DFT results

formula  symmetry  system  experiment  method  remark  result
IrIn6  P4/mmm, #123  at 3 GPa  -  r2SCAN  -  cell parameter a 4.540 Å; unit cell dimension c 7.813 Å; density 9.087 g/cm³; mean nearest-neighbor separation 2.874 Å; shortest In nearest-neighbour distance 2.740 Å; maximum first-shell In–neighbour separation r_max 3.284 Å
Ba2HfS4  I4/mmm, #139  -  a = 4.834, c = 15.842 Å (powder X-ray diffraction)  PBEsol  -  cell parameter a 4.891 Å; unit cell dimension c 15.55 Å; density 5.190 g/cm³; mean nearest-neighbor separation 2.641 Å
Mg2ZnO3  P4/nmm, #129  -  -  r2SCAN  -  cell parameter a 2.987 Å; unit cell dimension c 12.69 Å; density 4.754 g/cm³; mean nearest-neighbor separation 2.097 Å; shortest Mg nearest-neighbour distance 2.086 Å; maximum first-shell Mg–neighbour separation r_max 2.112 Å
Zn2VO4  C2/m, #12  -  Zn2VO4 (Fd-3m): density = 5200 kg/m³  PBEsol  -  cell parameter a 10.77 Å; unit-cell parameter b 3.028 Å; unit cell dimension c 5.080 Å; density 5.221 g/cm³; mean nearest-neighbor separation 1.886 Å; β angle of the conventional unit cell 109.4 degrees
Si2CGe  I-42d  -0.75% biaxial strain in the (001) plane  -  r2SCAN  -  cell parameter a 4.934 Å; unit cell dimension c 9.697 Å; density 3.962 g/cm³; mean nearest-neighbor separation 2.043 Å; shortest Ge nearest-neighbour distance 2.343 Å; maximum first-shell Ge–neighbour separation r_max 2.343 Å
IrRh3  P4/mmm, #123  -  -  r2SCAN  -  cell parameter a 2.695 Å; unit cell dimension c 7.620 Å; density 15.03 g/cm³; mean nearest-neighbor separation 2.690 Å
ordered In0.25Ga0.25Al0.5N  C2/m, #12  at 4 GPa  -  HSE06  -  cell parameter a 9.929 Å; unit-cell parameter b 2.976 Å; unit cell dimension c 5.188 Å; density 6.478 g/cm³; mean nearest-neighbor separation 2.042 Å; shortest N nearest-neighbour distance 1.999 Å
ZnSnBi2  I-42d, #122  -  -  r2SCAN  -  cell parameter a 6.505 Å; unit cell dimension c 13.12 Å; density 7.203 g/cm³; mean nearest-neighbor separation 2.777 Å
Ba4N2HI  R-3m, #166  -  -  r2SCAN  -  cell parameter a 4.116 Å; unit cell dimension c 45.65 Å; density 5.246 g/cm³; mean nearest-neighbor separation 2.931 Å; shortest I nearest-neighbour distance 3.640 Å; maximum first-shell I–neighbour separation r_max 3.640 Å
Cu2AlS3  Cm, #8  -  -  r2SCAN  -  cell parameter a 6.466 Å; unit-cell parameter b 11.15 Å; unit cell dimension c 3.651 Å; density 3.825 g/cm³; mean nearest-neighbor separation 2.256 Å; mean nearest-neighbour (NN) distance of aluminum for a coordination number of 4 2.267 Å
B2 CoHf  Pm-3m, #221  -  a = 3.164 Å (diffraction)  r2SCAN  -  cell parameter a 3.169 Å; density 12.39 g/cm³; mean nearest-neighbor separation 2.745 Å; mean nearest-neighbour (NN) distance of hafnium for a coordination number of 8 2.745 Å
ordered PbSnS0.5Se1.5  Pmm2, #25  -  -  r2SCAN  -  cell parameter a 4.255 Å; unit-cell parameter b 6.083 Å; unit cell dimension c 8.648 Å; density 6.831 g/cm³; mean nearest-neighbor separation 2.916 Å
Rh2Sn3Pb  Fmm2, #42  -  -  r2SCAN  -  cell parameter a 5.778 Å; unit-cell parameter b 9.278 Å; unit cell dimension c 9.100 Å; density 10.47 g/cm³; mean nearest-neighbor separation 2.806 Å; shortest Sn nearest-neighbour distance 2.788 Å
ordered Ga0.25Al0.75N  R-3m, #166  -  -  r2SCAN  -  cell parameter a 2.887 Å; unit cell dimension c 28.31 Å; density 5.039 g/cm³; mean nearest-neighbor separation 2.033 Å; shortest Al nearest-neighbour distance 2.021 Å; maximum first-shell Al–neighbour separation r_max 2.032 Å
fergusonite LaNbO4  C2/c  +2.4% biaxial strain in the (001) plane  LaNbO4 (C2/c): a = 7.358, b = 11.538, c = 5.213 Å (single crystal, single-crystal X-ray diffraction, on the paper's own axes); unstrained LaNbO4 (monoclinic, C2/c): density = 5.906 g/cm³ (powder, X-ray density, XRD unit cell)  r2SCAN  -  cell parameter a 7.585 Å; unit-cell parameter b 11.85 Å; unit cell dimension c 5.364 Å; density 5.726 g/cm³; mean nearest-neighbor separation 1.971 Å; shortest Nb nearest-neighbour distance 1.863 Å
φ-AgIn2  I4/mcm, #140  -  a = 6.883, c = 5.615 Å (CuAl2 type)  r2SCAN  -  cell parameter a 6.856 Å; unit cell dimension c 5.729 Å; density 8.323 g/cm³; mean nearest-neighbor separation 2.929 Å; shortest Ag nearest-neighbour distance 2.865 Å; maximum first-shell Ag–neighbour separation r_max 2.962 Å
Ca2Y2AgAuTe6  Amm2, #38  +1% isotropic strain within the (001) plane  -  r2SCAN  -  cell parameter a 11.54 Å; unit-cell parameter b 4.346 Å; unit cell dimension c 14.37 Å; density 6.121 g/cm³; mean nearest-neighbor separation 2.910 Å; shortest Te nearest-neighbour distance 2.741 Å
ordered Ga0.75Al0.25P0.5As0.5  P3m1, #156  uniaxial [1-100] strain of +1.6%  -  r2SCAN  -  cell parameter a 3.965 Å; unit cell dimension c 12.90 Å; density 4.279 g/cm³; mean nearest-neighbor separation 2.393 Å; shortest Al nearest-neighbour distance 2.393 Å; maximum first-shell Al–neighbour separation r_max 2.466 Å
Sr2CaSbBr2Cl  P4/mmm  -  -  r2SCAN  -  cell parameter a 6.306 Å; unit cell dimension c 6.232 Å; density 3.566 g/cm³; mean nearest-neighbor separation 3.121 Å
Mn2CoGe  F-43m, #216  -  a = 5.8 Å (polycrystal, powder XRD)  r2SCAN  doubtful: the run may have ended in a false, metastable or unconverged electronic or spin state  cell parameter a 5.951 Å; density 7.610 g/cm³; mean nearest-neighbor separation 2.577 Å; shortest Co nearest-neighbour distance 2.577 Å; maximum first-shell Co–neighbour separation r_max 2.577 Å
V8Au  I4/mmm, #139  +1% isotropic strain within the (001) plane  -  r2SCAN  -  cell parameter a 9.012 Å; unit cell dimension c 3.055 Å; density 8.092 g/cm³; mean nearest-neighbor separation 2.541 Å; shortest V nearest-neighbour distance 2.452 Å; maximum first-shell V–neighbour separation r_max 3.150 Å
MgInAlO4  R3m, #160  uniaxial [0001] strain of +1%  -  r2SCAN  -  cell parameter a 3.271 Å; unit cell dimension c 25.36 Å; density 4.879 g/cm³; mean nearest-neighbor separation 1.945 Å; shortest O nearest-neighbour distance 1.864 Å; maximum first-shell O–neighbour separation r_max 2.181 Å
Pd5Au2Cu  I4/mmm, #139  -  -  r2SCAN  -  cell parameter a 5.515 Å; unit cell dimension c 7.984 Å; density 13.53 g/cm³; mean nearest-neighbor separation 2.758 Å
ZrTe2  R-3m, #166  -  ZrTe2 (P-3m1): density = 6.38 g/cm³  r2SCAN+D3(BJ)  -  cell parameter a 3.985 Å; unit cell dimension c 20.91 Å; density 6.000 g/cm³; mean nearest-neighbor separation 2.904 Å; shortest Zr nearest-neighbour distance 2.904 Å; maximum first-shell Zr–neighbour separation r_max 2.904 Å
Al2Se5  C2/m, #12  uniaxial [010] strain of -2%  -  r2SCAN+D3(BJ)  -  cell parameter a 12.80 Å; unit-cell parameter b 3.699 Å; unit cell dimension c 9.100 Å; density 4.317 g/cm³; mean nearest-neighbor separation 2.406 Å; shortest Se nearest-neighbour distance 2.334 Å
NbSbP2O10  P4mm, #99  -1.6% isotropic strain within the (001) plane  -  r2SCAN  -  cell parameter a 6.338 Å; unit cell dimension c 3.968 Å; density 4.548 g/cm³; mean nearest-neighbor separation 1.620 Å; shortest Nb nearest-neighbour distance 1.770 Å; maximum first-shell Nb–neighbour separation r_max 2.198 Å
HfPd5  Cmmm, #65  -  -  r2SCAN  -  cell parameter a 3.998 Å; unit-cell parameter b 11.71 Å; unit cell dimension c 3.989 Å; density 12.64 g/cm³; mean nearest-neighbor separation 2.773 Å
Ti4Al3  P6/mmm, #191  -  -  r2SCAN  -  cell parameter a 5.148 Å; unit cell dimension c 4.932 Å; density 3.997 g/cm³; mean nearest-neighbor separation 2.574 Å; shortest Al nearest-neighbour distance 2.574 Å; maximum first-shell Al–neighbour separation r_max 2.898 Å
Al2S3  R-3c, #167  at 4 GPa  Al2S3 (γ, R-3c) at ambient pressure: density = 2.36 g/cm³  r2SCAN  -  cell parameter a 5.972 Å; unit cell dimension c 16.17 Å; density 2.995 g/cm³; mean nearest-neighbor separation 2.347 Å; mean distance between the aluminum site and the 6 closest atoms 2.389 Å
HfCoNiSi3  R3m  at 8 GPa  -  r2SCAN  -  cell parameter a 3.808 Å; unit cell dimension c 19.80 Å; density 7.617 g/cm³; mean nearest-neighbor separation 2.312 Å; shortest Co nearest-neighbour distance 2.293 Å; maximum first-shell Co–neighbour separation r_max 2.512 Å
Sr2Cr2OTe2F2  I4/mmm  at 12 GPa  -  r2SCAN  -  cell parameter a 4.138 Å; unit cell dimension c 17.88 Å; density 6.384 g/cm³; mean nearest-neighbor separation 2.391 Å; mean distance between the tellurium site and the 4 closest atoms 2.794 Å
CaMg2As2  P-3m1, #164  -  a = 4.34, c = 7.13 Å (CaAl2Si2 type, trigonal, literature diffraction), density = 3.4 g/cm³ (Al2CaSi2 type, X-ray density)  r2SCAN  -  cell parameter a 4.345 Å; unit cell dimension c 7.122 Å; density 3.401 g/cm³; mean nearest-neighbor separation 2.728 Å; mean nearest-neighbour (NN) distance of calcium for a coordination number of 6 3.082 Å